DFT results

crystal, space group, case, functional, remark, result, expt.
Ba1 Ni2 O6 Si1, No. 12, -, r2SCAN+U, the magnetic order is undecided, maximum local magnetic moment 1.67 μB; net magnetization 0.10 T; absolute value of the spin polarization at EF 8 %; min(E_non-FM) − EFM 0.0 meV per magnetic atom, -
Ca1 Ru2 Se5, No. 36, -, DFT (r2SCAN), -, magnetic moment per atom 0.00 Bohr magnetons per atom, -
TiAg5Hg, P2/m, -, DFT (r2SCAN), -, E_form -0.03 eV atom⁻¹, -
chalcopyrite MgSiP2, I-42d, start: r²SCAN, G₀W₀@r2SCAN, -, lowest direct QP gap from one-shot GW starting from r2SCAN 2.34 eV; minimum direct gap minus fundamental gap from G0W0 on top of r2SCAN 0.00 eV, "band gap = 2.34 eV (chalcopyrite, UV-vis-NIR transmittance)"
CrFe3As3, C2/m, -, r2SCAN+rVV10, -, E_form -0.09 eV atom⁻¹, -
Nd2 Pb1 Pd1, No. 62, -, DFT (r2SCAN), -, ρ 8.72 g cm⁻³; decomposition energy (negative if stable) 49 meV/atom; DOS at EF 0.61 per eV per atom, -
AgHgCl4, P21/c, -, r2SCAN+rVV10, -, volume per atom 25.4 Å^3/atom, -
Ga2 Se1 Te1, No. 160, -, G0W0 with spin-orbit coupling, -, computed electronic band gap 1.38 eV, "GaTe0.5Se0.5 (alloy, monoclinic, C2/m): band gap = 1.8 eV (nanostructure, photoluminescence)"
As2 Be4 S1(101) slab, No. 115, -, r2SCAN+rVV10, may be polar, surface energy per unit area 0.86 J m⁻², -
Ni1 O4 V2, No. 74, -, r2SCAN+U, -, volume per atom 10.6 Å^3/atom, -
Ge1 Mn1 Ti6, No. 210, -, DFT (r2SCAN), -, maximum local magnetic moment 3.06 μB; net magnetization 0.00 T; absolute value of the spin polarization at EF 0.00 %; min(E_non-FM) − EFM -8 meV per magnetic atom, -
Ge1 Sn1 Te2(111) slab, No. 6, -, r2SCAN+rVV10, -, surface energy per unit area 0.37 J m⁻², -